Calculated properties

| formula | space group | system | method | E_f [eV per atom] | experiment |
|---|---|---|---|---|---|
| Ba4Ag3Ge20 | Pm-3n, cubic | - | r2SCAN0 | -0.29 | - |
| TiOCl | Pmmn | - | revPBE+D3 | -2.28 | formation enthalpy = -2.663 eV/atom (298 K) |
| Cr2N | P-31m, trigonal | - | rev-vdW-DF2 | -0.50 | formation enthalpy = -131.8 kJ/mol (298.15 K) |
| hcp CrH | - | - | OFR2 | 0.01 | formation enthalpy = -6 kJ/mol, or -0.031 eV/atom (298 to 423 K) |
| ZrIrSn | P-62c, hexagonal | - | rVV10 | -0.68 | - |
| Th3Si2 | P4/mbm, tetragonal | - | rev-vdW-DF2 | -0.66 | formation enthalpy = -284.9 kJ/mol, or -0.5906 eV/atom (tetragonal, 298 K) |
| Ba2V4Te3O18 | C2/c, monoclinic | - | rVV10 | -2.25 | - |
| InTe-II | - | - | PBE+D3 | -0.29 | InTe (I4/mcm): formation enthalpy = -71.2 kJ/mol, or -0.369 eV/atom (298.15 K, direct synthesis in a calorimetric bomb) |
| KIn(TeO3)2 | Pnma, orthorhombic | - | PBEsol | -1.39 | - |
| Heusler Co2FeSi | - | - | PBE+D3 | -0.41 | formation enthalpy = -154 kJ/mol (powder, 298 K, high-temperature direct synthesis calorimetry) |
| OsO4 | C2/c, monoclinic | - | r2SCAN, corrected for spin-orbit coupling | -1.02 | formation enthalpy = -394.1 kJ/mol |
| europium iron garnet (Eu3Fe5O12) | - | - | LDA | -2.20 | - |
| Heusler Co2FeGe | - | - | BEEF-vdW, with its ensemble's spread | -0.15 | formation enthalpy = -46.39 kJ/mol, or -0.1202 eV/atom (powder, 298 K, high-temperature direct synthesis calorimetry) |
| LuCo3B2 | P6/mmm, hexagonal | - | optB88-vdW | -0.53 | - |
| AlB2-type NbB2 | P6/mmm | on the r2SCAN structure | RPA | -0.74 | formation enthalpy = -246.9 kJ/mol (hexagonal) |
| LaIr3 | R-3m | - | revPBE | -0.52 | - |
| layered perovskite Nd2Ti2O7 | - | - | r2SCAN+rVV10 | -3.66 | - |
| diopside (CaMgSi2O6) | C2/c, monoclinic | - | SCAN | -3.22 | formation enthalpy = -3210.8 kJ/mol, or -3.3277 eV/atom (diopside, 298.15 K) |
| Heusler Ru2HfSn | Fm-3m, cubic | - | vdW-DF3-opt2 | -0.61 | - |
| paraelectric SbSI | Pnma, orthorhombic | - | r2SCANh | -0.36 | SbSI (phase not stated): formation enthalpy = -25.4 kcal/mol, or -0.367 eV/atom (vapour pressure measurement) |
| L12 Cu3Au | Pm-3m, cubic | - | revPBE+D3 | -0.02 | formation enthalpy = -26.8 kJ/mol (L12) |
| beta-LiGaO2 | - | - | r2SCAN+rVV10 | -2.25 | - |
| alpha-Cd3P2 | P42/nmc, tetragonal | - | LAK | -0.22 | formation enthalpy = -120 kJ/mol (298 K, thermochemical tables) |
| skutterudite CeOs4P12 | - | - | r2SCAN0 | -0.81 | - |
| LiCa3OsO6 | R-3c, rhombohedral | - | HSE06, corrected for spin-orbit coupling | -2.34 | - |
| OsSe2 | Pa-3, cubic | - | SCAN | -0.20 | formation enthalpy = -28.7 kcal/mol, or -0.415 eV/atom (298 K) |
| cubic LuH2 | - | - | HSE06 | -0.72 | formation enthalpy = -49.5 kcal/mol (from dissociation pressures) |
| AuTeI | P21/c | - | HSE06 | -0.17 | - |
| MnV2O4 | Fd-3m, cubic | - | HSE06 | -2.59 | - |
| InSb2S4Cl | C2/m, monoclinic | - | optB86b-vdW | -0.56 | - |
| anatase TiO2 | - | - | LDA | -3.40 | formation enthalpy = -224.6 kcal/mol, or -3.247 eV/atom (anatase, 298 K) |
| KBO2 | R-3c | - | LDA | -2.55 | formation enthalpy = -994.96 kJ/mol (298 K) |